{"formula": "BeTe", "sg": "No. 216", "xc": "DD-r2SCANH", "computed band gap [eV]": 3.0, "measured": "band gap 2.8 eV (indirect)"}
{"formula": "Mo₂WS₄Te₂", "sg": "No. 8", "xc": "AK13", "computed band gap [eV]": 1.0}
{"formula": "Sn₂PtPdS₈", "sg": "No. 2", "case": "biaxially strained by +3.6% in the (100) plane, cell otherwise fixed", "xc": "r2SCAN+D3(BJ)", "computed band gap [eV]": 0.6}
{"formula": "Cu₆Si₂N", "sg": "No. 225", "xc": "LAK", "computed band gap [eV]": 0.0}
{"formula": "SrZn2", "sg": "Imma", "case": "on the lattice of SrAl2", "xc": "hybrid DFT (HSE06)", "computed band gap [eV]": 0.0}
{"formula": "pyrite PdSe₂", "case": "at p = 16 GPa", "xc": "DFT (r2SCAN)", "computed band gap [eV]": 0.0, "measured": "PdSe2 (layered pentagonal, Pbca) at ambient pressure: band gap 0.5 eV (optical transmission and reflection)"}
{"formula": "Cu₃Ir₄", "sg": "No. 146", "case": "at p = 20 GPa", "xc": "HSE12", "computed band gap [eV]": 0.0}
{"formula": "MgGaAlSeS2Te", "sg": "P1", "case": "+1.6% biaxial strain in the (001) plane", "xc": "SOGGA", "computed band gap [eV]": 1.9}
{"formula": "HfSnSSe3", "sg": "P3m1", "case": "at 1.5 GPa", "xc": "DD-RSH-CAM+SOC", "computed band gap [eV]": 1.2}
{"formula": "In₂C₃N₆", "sg": "No. 167", "xc": "DFT (r2SCAN)", "computed band gap [eV]": 2.6}
{"formula": "Pd3HfSe5", "sg": "R3", "xc": "optB88-vdW", "computed band gap [eV]": 0.0}
{"formula": "Al₂ZnZr", "sg": "No. 123", "xc": "hybrid DFT (HSE06)", "computed band gap [eV]": 0.0}
{"formula": "CaSc2Au3", "sg": "P4/mmm", "xc": "HISS", "computed band gap [eV]": 0.0}
{"formula": "V₂HgO₆", "sg": "No. 38", "xc": "hybrid DFT (HSE06)", "computed band gap [eV]": 2.8}
{"formula": "SiP", "sg": "No. 164", "case": "ε_biax = +2% in the (0001) plane", "xc": "HSE06+D3(BJ)", "computed band gap [eV]": 0.9, "measured": "unstrained SiP (Cmc21): band gap 1.71 eV"}
{"formula": "Ga2AlIn5N8", "sg": "P1", "xc": "hybrid DFT (HSE06)", "computed band gap [eV]": 1.6}